crystal & symmetry & system & method & remark & result & measured \\
\hline
Nb3Cr & C2/m & - & GGA-PBEsol & - & average DOS within approximately ±0.2 eV of the Fermi level 1.053 states/eV per atom; mean Fermi velocity ⟨v$_F$⟩ 4.231 10⁵ m/s; shear modulus (VRH average) 32.31 GPa; VRH-averaged elastic modulus E 91.87 GPa; Voigt-Reuss-Hill Poisson ratio ν$_{VRH}$ 0.422; longitudinal wave velocity of the polycrystalline aggregate 5.268 km s⁻¹ & - \\
Sr2MnWO6 & P21/c & +2.4% biaxial strain in the (100) plane & r2SCAN+rVV10 & not the ground state & highest spin magnetic moment among all atomic sites 4.335 Bohr magnetons; ΔE vs. the undeformed cell 11.03 meV atom⁻¹; mean in-plane stress σ$_∥$ (positive = tensile) 5.676 GPa & unstrained Sr2MnWO6 (P21/c): ordered moment = 4.54 μB (for Mn, 2.4 K, neutron powder diffraction) \\
Pb2CN2Cl2 & C2/m & - & HSE & - & computed smallest direct gap 3.280 eV; hole effective mass (harmonic mean over directions) 0.569 mₑ & - \\
MgCd$_3$SeTe$_3$ & R3m, no. 160 & - & evGW0@r2SCAN & - & computed band gap 2.0 eV & - \\